## trigonal Mo₂Si (P3̄1m), -1.5% (0001) biaxial strain
DFT (PBEsol) results
volume per atom: 17.2 Å³ per atom

## K2FeO4 (Cmcm)
PET-OMat-S (machine-learned potential) results
volume per atom: 18.7 Å³ per atom

## orthorhombic C₆H₉FO₄ (P2₁2₁2₁)
PET-MAD-S 1.6+D3(BJ) (machine-learned potential) results
volume per atom: 8.6 Å³ per atom
observed: volume 8.98 Å³/atom (150 K, diffraction)

## Pb4Sn2S3Se3 (Cm), -1.5% biaxial strain in the (100) plane
r2SCAN meta-GGA results
volume per atom: 27.5 Å³ per atom

## orthorhombic Mo₂C
MACE-MPA-0 (machine-learned potential) results
volume per atom: 12.4 Å³ per atom

## tetragonal NbPt₂Al₃ (P4/mmm)
HSE06 hybrid DFT results
volume per atom: 15.0 Å³ per atom

## β-acetonitrile (C₂H₃N), under 6 GPa
HSE06+D3 results
volume per atom: 7.7 Å³ per atom
observed: C2H3N (Cmc21) at ambient pressure: volume 10.74 Å³/atom (206 K, diffraction)

## tetragonal CsRbNbCl₄Br₂ (I4̄m2), [001] axis strained uniaxially by +3%
DFT (PBEsol) results
volume per atom: 30.3 Å³ per atom

## Cr3Si-type Mo₃Pt, under 10 GPa
PET-MAD-S 1.6 (machine-learned potential) results
volume per atom: 14.8 Å³ per atom
observed: Mo3Pt (Pm-3n) at ambient pressure: volume 15.50 Å³/atom (diffraction)

## orthorhombic Nb₃InN (Cmcm)
r2SCAN+SOC results
volume per atom: 16.0 Å³ per atom

## monoclinic Lu₆Te₂S (C2/m)
r2SCAN meta-GGA results
volume per atom: 27.8 Å³ per atom

## hexagonal Zr₃Ni₃Ge₂Si (P6̄2m)
DFT (PBEsol) results
volume per atom: 15.0 Å³ per atom

## hcp Fe (P63/mmc)
PET-OMat-S (machine-learned potential) results
volume per atom: 10.2 Å³ per atom
observed: Fe (Im-3m): volume 11.78 Å³/atom (diffraction)

## montroydite (HgO) (Pnma), -1.6% (010) biaxial strain
PET-OMat-S+D3(BJ) (machine-learned potential) results
volume per atom: 16.6 Å³ per atom
observed: unstrained HgO (Pnma): volume 16.07 Å³/atom (diffraction)

## tetragonal Ru₂NiCuAl₂ (P4mm)
WC results
volume per atom: 12.6 Å³ per atom

## tetragonal FePtAl₂ (P4/mmm)
SevenNet-0 (machine-learned potential) results
volume per atom: 13.0 Å³ per atom

## monoclinic CdN₃ (P2₁/c), under 8 GPa
r2SCAN+D3(BJ) results
volume per atom: 12.7 Å³ per atom

## tetragonal Ti₄MoN₅ (I4/mmm)
MACE-MPA-0 (machine-learned potential) results
volume per atom: 9.7 Å³ per atom

## rhombohedral Pd₂NiSn₄ (R3̄m)
SevenNet-l3i5 (machine-learned potential) results
volume per atom: 20.7 Å³ per atom

## tetragonal BaLiSeF (P4/nmm)
SevenNet-0 (machine-learned potential) results
volume per atom: 22.1 Å³ per atom

## C2H4N2Te2 (P21/c)
rVV10 results
volume per atom: 15.9 Å³ per atom

## GaAlAs2 (P3m1)
GFN1-xTB (tight binding) results
volume per atom: 22.8 Å³ per atom

## rhombohedral CdAlSbSe (R3m)
r2SCAN meta-GGA results
volume per atom: 29.1 Å³ per atom

## monoclinic LiSeAsS (Cm), +1% (100) biaxial strain
r2SCAN meta-GGA results
volume per atom: 20.9 Å³ per atom

## tetragonal YbNi₂Ge₂ (I4/mmm), [001] axis strained uniaxially by +3%
r2SCAN meta-GGA results
volume per atom: 16.0 Å³ per atom

## tetragonal La₂Rh₄IrAs₃ (P4̄m2)
r2SCAN meta-GGA results
volume per atom: 18.7 Å³ per atom

## rhombohedral ordered AlAs₀.₇₅Sb₀.₂₅ (R3m), [0001] axis strained uniaxially by -2%
HSE06 hybrid DFT results
volume per atom: 24.1 Å³ per atom

## monoclinic Mg₃CrN₄ (C2/m)
r2SCAN meta-GGA results
volume per atom: 11.6 Å³ per atom

## tetragonal W (I4/mmm)
HSE06 hybrid DFT results
volume per atom: 16.2 Å³ per atom
observed: W (Im-3m): volume 15.85 Å³/atom (298 K, diffraction)

## trigonal CaTiSeO₆ (P312)
r2SCAN meta-GGA results
volume per atom: 12.1 Å³ per atom

## C6Cl4O2 (P21/c)
rVV10 results
volume per atom: 16.3 Å³ per atom
observed: volume 16.71 Å³/atom (123 K, diffraction)

## orthorhombic Sc₄P₃S (Cmmm)
r2SCAN+D3(BJ) results
volume per atom: 18.2 Å³ per atom